First-principles data

1. Co1 Ga5 U1 (space group No. 123): r²SCAN electronic DOS in a window of about ±0.4 eV centered on the Fermi energy 0.751 states/eV per atom
2. Ba1 Cu2 P4 (space group No. 70), As replacing P, 1 in 24: r²SCAN electronic DOS in a window of about ±0.4 eV centered on the Fermi energy 0.151 states/eV per atom
3. Ge1 Nb1 Ta1 (space group No. 62), Si replacing Ge, 1 in 8: HSE06 electronic DOS in a window of about ±0.4 eV centered on the Fermi energy 0.294 states/eV per atom
4. Er4Co4B3C (space group Fmmm): PBEsol formation energy per atom -0.06 eV/atom
5. (100) Br5 Ni1 Rb2 surface (space group No. 107), 14.9 Å film: PBEsol ionization energy 5.90 eV
6. N1 O5 Y8 (space group No. 21): optB88-vdW (remark: doubtful: it includes the strain energy of another functional's geometry) formation energy per atom -2.65 eV/atom
7. Fe4 Ge2 Lu1 (space group No. 136): PBEsol unit cell dimension a 7.033 Å, unit cell dimension c 3.755 Å, D_calc 9.721 g cm⁻³, avg. NN distance rNN 2.402 Å, minimum interatomic distance 2.321 Å; vs measured: a = 7.199, c = 3.866 Å (polycrystal, 60 K, neutron powder diffraction)
8. Mg2 Pt1 Sr1 (space group No. 160), In replacing Mg (site 2 of 2), 6.25% In: HSE06 electronic DOS in a window of about ±0.4 eV centered on the Fermi energy 0.474 states/eV per atom
9. Al1 Cu1 Se1 Te1 (space group No. 24), neutral Cu monovacancy, 32-atom cell: r²SCAN mean radial displacement of the defect's first coordination shell (positive outward) -0.093 Å, largest displacement of a host atom 0.146 Å
10. La1 Sn6 Ta6 (space group No. 191), neutral Sn monovacancy (site 3 of 3), 26-atom cell: HISS electronic DOS in a window of about ±0.4 eV centered on the Fermi energy 0.319 states/eV per atom
11. Fe1 Nb2 (space group No. 140): LDA (remark: doubtful: it includes the strain energy of another functional's geometry) formation energy per atom -0.13 eV/atom
12. Ga1 In5 P5 Sb1 (space group No. 25), neutral P monovacancy (site 4 of 5), 24-atom cell, from the pure elements: r2SCAN+D3(BJ)-ATM defect formation energy 2.96 eV
13. Hf1 Nb2 Ta2, (0001) film, about 10 Å thick (on the ordered crystal's own axes), with Ti for the outermost Ta: PBEsol avg. NN distance rNN 2.651 Å, thickness between the outermost atoms 7.963 Å, distance from a substituted site to the nearest host atom in the film 2.605 Å
14. Ni1 O3 Se1 (space group No. 62): PBEsol (remark: not the ground state) magnetic moment per atom 0.40 μ_B/atom
15. Ge1 Si1 Ti1 (space group No. 43): SCAN electronic DOS in a window of about ±0.4 eV centered on the Fermi energy 0.355 states/eV per atom
16. (10-10) Mn5 Rh1 surface (space group No. 189), 15.1 Å film: PBEsol (remark: doubtful: the cells may be in different spin or electronic states, so their differences needn't come from the stated change) surface energy γ 3.56 J m⁻²